First-principles data

Crystal & Space group & Case & experiment & Theory & Remark & Result \\
\hline
ZnCuCd$_5$STe$_6$ & P1, #1 & close dopant pair & - & GGA-PBEsol & - & computed largest eigenvalue gap in the neighborhood of the Fermi level 0.502 eV; computed HOMO-LUMO energy gap ΔE$_{HL}$ 0.000 eV \\
AISe & R$\bar{3}$m, #166 & Ge substituting for Ag, 1 of 7 replaced & undoped AgInSe2 (chalcopyrite, I-42d): band gap = 1.24 eV & HSE & - & computed largest eigenvalue gap in the neighborhood of the Fermi level 0.778 eV; computed HOMO-LUMO energy gap ΔE$_{HL}$ 0.000 eV \\
CdSrCs$_2$As$_2$ & P$\bar{4}$m2, #115 & - & - & TM & - & computed largest eigenvalue gap in the neighborhood of the Fermi level 0.822 eV; computed HOMO-LUMO energy gap ΔE$_{HL}$ 0.822 eV \\
Pb$_7$Se$_5$Te$_2$ & C2/m, #12 & - & - & GGA-PBEsol & - & computed largest eigenvalue gap in the neighborhood of the Fermi level 0.297 eV; computed HOMO-LUMO energy gap ΔE$_{HL}$ 0.297 eV \\
SiGe & R3m, #160 & - & Si0.5Ge0.5 (alloy, amorphous): optical gap = 1.45 eV (film, hydrogenated a-Si,Ge:H, about 50 at.% Ge, glow discharge, Tauc plot) & HSE & - & computed largest eigenvalue gap in the neighborhood of the Fermi level 1.007 eV; computed HOMO-LUMO energy gap ΔE$_{HL}$ 1.007 eV \\
Ga$_8$PAs$_7$ & Pmm2, #25 & neutral antisite As on the Ga sublattice (site 5 of 5), 32-atom supercell & - & HSE & - & computed largest eigenvalue gap in the neighborhood of the Fermi level 0.530 eV; computed HOMO-LUMO energy gap ΔE$_{HL}$ 0.530 eV \\
BSeS & P-1 & Sb substituting for Se, 1 in 12 & - & r2SCAN+D3(BJ)-ATM & - & computed largest eigenvalue gap in the neighborhood of the Fermi level 0.751 eV; computed HOMO-LUMO energy gap ΔE$_{HL}$ 0.751 eV \\
AlGaInSb$_3$ & Pm, #6 & Sn substituting for Sb (next to 2 Al, 1 Ga and 1 In), 1 of 12 replaced & - & HSE & - & computed largest eigenvalue gap in the neighborhood of the Fermi level 0.675 eV; computed HOMO-LUMO energy gap ΔE$_{HL}$ 0.000 eV \\
zinc carbodiimide & I$\bar{4}$2d, #122 & Cd substituting for Zn, 1 of 12 replaced & undoped ZnCN2 (I-42d): band gap = 4.32 eV (indirect gap) & GGA-PBEsol & - & computed largest eigenvalue gap in the neighborhood of the Fermi level 3.301 eV; computed HOMO-LUMO energy gap ΔE$_{HL}$ 3.301 eV \\
PtNa$_2$Se$_2$ & Cmc2$_1$, #36 & Li substituting for Na (8-fold site), 1 of 12 replaced & - & vdW-DF-C09 & - & computed largest eigenvalue gap in the neighborhood of the Fermi level 0.798 eV; computed HOMO-LUMO energy gap ΔE$_{HL}$ 0.798 eV \\
VMgO$_3$ & Cmcm, #63 & Zn substituting for vanadium, Zn doping level: 12.5% & - & HSE & doubtful & computed largest eigenvalue gap in the neighborhood of the Fermi level 1.211 eV \\
Zn$_2$SrK$_2$S$_4$ & C2/m, #12 & Sb substituting for S (3-fold site), 1 of 24 replaced & - & HSE & - & computed largest eigenvalue gap in the neighborhood of the Fermi level 1.649 eV; computed HOMO-LUMO energy gap ΔE$_{HL}$ 1.064 eV; total magnetic moment per cell 1 Bohr magnetons; largest local magnetic moment (spin contribution) 0.348 Bohr magnetons \\
Y3Sc2GaN6 & Cm & neutral Ga-on-Sc antisite (site 1 of 2), 36-atom cell & - & revPBE0 & - & computed largest eigenvalue gap in the neighborhood of the Fermi level 2.632 eV; computed HOMO-LUMO energy gap ΔE$_{HL}$ 2.632 eV \\
Ge3Si2 & I-4m2 & neutral Si interstitial, 30-atom cell & Si0.4Ge0.6 (alloy, amorphous): optical gap = 1.41 eV (film, hydrogenated alloy) & HSE & - & computed largest eigenvalue gap in the neighborhood of the Fermi level 0.363 eV \\
MgCdS2 & P-4m2 & Au substituting for Mg, 1 in 8 & - & r²SCAN & - & computed largest eigenvalue gap in the neighborhood of the Fermi level 1.437 eV; computed HOMO-LUMO energy gap ΔE$_{HL}$ 0.278 eV \\
CaBa$_4$F$_{10}$ & I4/m, #87 & - & - & HSE & - & computed largest eigenvalue gap in the neighborhood of the Fermi level 8.688 eV; computed HOMO-LUMO energy gap ΔE$_{HL}$ 8.688 eV \\